[HSE06 hybrid DFT] LaAuSn intermetallic (F-43m), temperature: 300: lattice thermal conductivity along the c axis at room temperature (BTE, HSE06) = 3.06 W/m·K
[r2SCAN meta-GGA] RhBO3 (R-3c), temperature: 300: c-axis κ_lat at room temperature from first-principles Boltzmann transport (r²SCAN) = 58.18 W/m·K
[r2SCAN+rVV10] Zn3Cs2SiTe6 (C2/c): E_f = -0.7 eV atom⁻¹
[r2SCAN meta-GGA] titanium tantalum molybdenum arsenide TiTa4MoAs6 (P-6m2): maximum atomic magnetic moment μ_max = 0.45 μB, spontaneous magnetization = 0.00 T, absolute spin polarisation at the Fermi level = 0.00 %, energy by which FM order is favored over the best competing order = -6 meV per magnetic atom
[r2SCAN meta-GGA] NbKO2F(001) (P4/mmm): E_vac − EF = 2.2 eV
[HSE06 hybrid DFT] copper mercury aluminum telluride CuHg2AlTe4 (P2221): E_f = -0.4 eV atom⁻¹
[r2SCAN+U] Be18Al3CrO24 (P-31m): bulk modulus B = 213 GPa
[rev-vdW-DF2] tin telluride SnTe4 (R-3m): E_f = -0.1 eV atom⁻¹
[vdW-DF3-opt2] Na4Bi3 intermetallic (Pmmm): E_f = -0.3 eV atom⁻¹
[r2SCAN+rVV10] monazite-type CaSO4: energy above the convex hull of competing phases = 30 meV per atom
[r2SCAN meta-GGA] beryllium tin nitride BeSnN2 (Pna21): ρ = 5.91 g/cm³, energy above the convex hull of competing phases = 57 meV per atom, cohesive energy (E_coh) = 4.62 eV atom⁻¹
[Boltzmann equation in r2SCAN+U] Lu2CrTaO7 (P4122), temperature: 300: mode-averaged phonon linewidth normalized by frequency at room temperature in r2SCAN with a Hubbard U correction = 17.6 %
[AMSET (on r2SCAN's bands)] InSiSe3 (P-31m), wavelength: 470, thickness: 400, diameter: 20, bias: 0.8, gap: HSE06, bands: semilocal, shift: -0.28 (remark: with an input set by hand): electron mobility in the photodiode = 266.1 cm² V⁻¹ s⁻¹, photodiode hole mobility μh = 15.4 cm² V⁻¹ s⁻¹
[r2SCAN meta-GGA] Ag5Zn3Al3 intermetallic (P3m1): net magnetization = 0.0 Bohr magnetons per atom
[r2SCAN meta-GGA] sodium gadolinium yttrium selenide Na2GdYSe4 (R-3m): maximum atomic magnetic moment μ_max = 6.99 μB, spontaneous magnetization = 0.00 T, energy by which FM order is favored over the best competing order = -2 meV per magnetic atom
[r2SCAN with the gap of HSE06, with independent particles] zinc tin chloride ZnSn2Cl6 (P1): k_film(193 nm) = 1.25, 193 nm refractive index (RI) of the film = 1.98
[r2SCAN+rVV10] cesium potassium bromide CsK8Br (I4/mmm), (001) surface: surface energy σ = 0.1 J/m2
[r2SCAN meta-GGA] platinum scandium nitride PtSc6N4 (I4/mmm): shear modulus = 105 GPa, Young's modulus E = 261 GPa
[r2SCAN meta-GGA] indium aluminum oxide InAlO3 (R3c): calculated energy gap = 3.1 eV
[r2SCAN meta-GGA] CaGdTiTaO7 (Imma), (100) surface: surface energy σ = 1.2 J/m2
[r2SCAN, for the best-conducting or the mean polarisation] HfN (P63/mmc) (remark: above a zero of ε1 at 0.40 eV that is too damped to count): first plasmon energy Ep (best-conducting or mean polarisation) = 3.31 eV
[r2SCAN meta-GGA] actinium titanium oxide AcTiO3 (Pnma), (001) surface: surface energy σ = 1.1 J/m2
[r2SCAN meta-GGA] Mn2FeGa intermetallic (Imm2): net magnetization = 0.0 Bohr magnetons per atom [measured: Mn2FeGa (tetragonal Heusler (D0_22-type), I4/mmm): saturation moment per atom 0.1775 μB (5 K, magnetometry)]
[HSE06 hybrid DFT] Sm3LiSiSe4S3 (P63): volume per atom = 22 Å3/atom